DFT results

Al2B2N3P [Cm] by r2SCAN -> computed band gap 0.00 eV
MoN [P63/mmc], +3% biaxial strain in the (0001) plane, other dimensions held by LDA -> computed band gap 0.00 eV; vs measured: unstrained MoN (hexagonal, ordered, P63mc): band gap = 0 eV (a metal, no gap)
SnO, sheet by revPBE -> computed band gap 2.56 eV
trigonal SiAsI [P3m1] by HSE06 (remark: doubtful: the step to a band edge, which was taken from another method's bands, may not hold here) -> computed band gap 0.00 eV
LiH [Fm-3m], +1.5% uniaxial strain along [110] by HSE06@PBE -> computed band gap 3.89 eV
tetragonal AuSbO$_2$ [P4mm] by HSE06+SOC (remark: doubtful: the step to a band edge, which was taken from another method's bands, may not hold here) -> computed band gap 0.92 eV
NbTaGe2 [P4/mmm] by LDA -> computed band gap 0.00 eV
Ti4CoAl7 [Imm2] by PBE -> computed band gap 0.00 eV
trigonal Sn$_2$GeSeTe$_2$ [P-3m1], biaxial ε$_∥$ = -0.5%, (10-10) plane by HSE06 -> computed band gap 0.17 eV
tetragonal NaSb [P4/mmm] by revPBE -> computed band gap 0.00 eV; vs measured: NaSb (P21/c): band gap = 0.82 eV
trigonal Co$_2$AuCu$_3$Sn$_6$ [P312] by PBEsol -> computed band gap 0.00 eV
Ti2S2SeTe, sheet, on the lattice of Zr2S2SeTe by HSE06 -> computed band gap 0.40 eV
tetragonal WTeO$_6$ [P4/mmm] by PBEsol (remark: doubtful) -> computed band gap 0.45 eV
6H-SiC, initialized in form 1 of P63mc by GW (G₀W₀@PBE) -> computed band gap 2.86 eV; vs measured: band gap = 3.03 eV (6H, 0 K, indirect)
orthorhombic GeS [Ibam] by HSE03 (remark: doubtful: the step to a band edge, which was taken from another method's bands, may not hold here) -> computed band gap 0.00 eV; vs measured: GeS (Pnma): band gap = 1.59 eV (single crystal, room-temperature absorption)
trigonal PtAs$_2$ [P-3m1], initial symmetry C2/m by HSE06 -> computed band gap 0.00 eV; vs measured: PtAs2 (Pa-3): band gap = 0.5 eV (polycrystal, thermal gap, approximate, sintered sample, resistivity vs temperature)
trigonal TiWCN [P3m1], -3% uniaxial deformation along [0001] by rSCAN -> computed band gap 0.00 eV
tetragonal NaYSi$_2$O$_6$ [P4/mmm], at 4 GPa by PBEsol -> computed band gap 4.23 eV
cubic SrLaZnTaO$_6$ [F-43m] by PBEsol -> computed band gap 2.88 eV
monoclinic Bi$_3$SbSeTe$_5$ [Cm] by HSE06@PBE -> computed band gap 0.76 eV
Al4N3P [P-6m2] by HSE06@PBE -> computed band gap 1.94 eV
orthorhombic AgInOSe [Pmm2] by PBE+D3(BJ) -> computed band gap 0.00 eV
In2GeSiO7 [Cm] by GW (G₀W₀@PBE) -> computed band gap 4.37 eV
tetragonal RbInTe$_2$ [I4/mcm] by HSE06+D3(BJ) -> computed band gap 1.92 eV